DFT results

At the PBE level, Li11Ga3 (space group #160) shows an average volume per atom of 16.4 Å³/atom. According to r2SCAN, TiV4Al2C3 (space group R-3m) has an average volume per atom of 11.5 Å³/atom. In experiments on Tm2S3 (R-3c), the volume is 24.11 Å³/atom (diffraction). At the HSE06 level, Tm2S3 (space group #70) shows an average volume per atom of 24.7 Å³/atom. According to r2SCAN+rVV10, Hg3BeTe2Cl4 (space group #8) (no spin) has an average volume per atom of 28.0 Å³/atom. At the r2SCAN level, NiCoO4 (space group P2/m) shows an average volume per atom of 10.2 Å³/atom. At the r2SCAN+rVV10 level, Cs2HfTe6 (space group R32) shows an average volume per atom of 45.6 Å³/atom. At the r2SCAN+U level, BaV(PO4)2 (space group #12) shows an average volume per atom of 13.6 Å³/atom. According to r2SCAN+U, NiMn2F6 (space group #146) has an average volume per atom of 13.3 Å³/atom. According to r2SCAN, TiMn2Ni4Al (space group #123) has an average volume per atom of 12.4 Å³/atom. At the r2SCAN level, Fe4AlSi8 (space group #123) shows an average volume per atom of 12.8 Å³/atom. Measurements on Tl2Cu2SnS4 (Ibam) find a volume of 22.58 Å³/atom (175 K, diffraction). According to PBE, Tl2Cu2SnS4 (space group #72) has an average volume per atom of 23.8 Å³/atom. At the r2SCAN level, BaCd2 (space group #194) shows an average volume per atom of 30.0 Å³/atom.